Calculated properties

We ran r2SCAN meta-GGA on B1 zirconium(IV) carbide (at 4 GPa) and found that its λ_ep is 0.181 and its electron mean free path at 300 K is 22.80 nm.
We ran DFT (PBEsol) on AgAlCu in F-43m, No. 216 (on the lattice of RuCuAl) and found that its avg. NN distance r_NN is 2.429 Å and its mean distance between the silver site and the 4 closest atoms is 2.429 Å.
We ran r2SCAN meta-GGA on A15 V3Au in Pm-3n and found that its volume per atom is 14 A^3/atom. When V3Au (Pm-3m) is measured, the volume is 15.57 Å³/atom (diffraction).
We ran PET-OMAD-S (machine-learned potential) on InNaS2 in C2/m, No. 12 and found that its Voigt–Reuss–Hill shear modulus is 29.21 GPa, its isotropic Young's modulus in the Voigt–Reuss–Hill (VRH) scheme is 72.79 GPa, its ν_VRH is 0.246, its polycrystalline longitudinal sound velocity is 4.636 km s⁻¹, its aggregate shear-wave velocity V_S is 2.690 km s⁻¹ and its elastic Debye temperature θ_D is 323.3 K.